Computed values

GFN1-xTB (tight binding) predicts that Ti2CN (R-3m) (+4.5% shear strain between [0001] and [11-20]) has a strain-induced change in total energy of 7.013 meV atom⁻¹ and a shear stress of 5.224 GPa.
r²SCAN gives ReTiGe (P-62m, no. 189) (uniaxially strained by +1% along [11-20]) a strain-induced change in total energy of 1.244 meV atom⁻¹ and a uniaxial stress (+ tensile, − compressive) of 2.724 GPa.
GGA-PBEsol predicts that FeScGe (P-62m, no. 189) has an average volume per atom of 14.8 Å^3/atom.
PBE+D3(BJ) gives Sn2ZrSSe5 (P3m1, no. 156) an electron effective mass m* of 0.45 m0.
RPBE+D3 predicts that zinc-blende gallium nitride has an average volume per atom of 12.1 Å^3/atom. Experimentally, GaN (P63mc) has a volume of 11.52 Å³/atom (diffraction).
GGA-PBE gives ordered Cd0.25Zn0.75O (Cm, no. 8) a smallest first-neighbour distance of zinc of 1.976 angstrom and a maximum first-shell Zn–neighbour separation r_max of 2.064 angstrom.
MACE-MPA-0 (machine-learned potential) gives InCuC2O6 (R-3, no. 148) an average volume per atom of 11.1 Å^3/atom.
SevenNet-0 (machine-learned potential) predicts that rock-salt tin telluride (Fm-3m, no. 225) ((001) biaxial strain, ε = +1.5%) has an average volume per atom of 33.8 Å^3/atom. Measurements on unstrained SnTe (Fm-3m) find a volume of 31.45 Å³/atom (diffraction).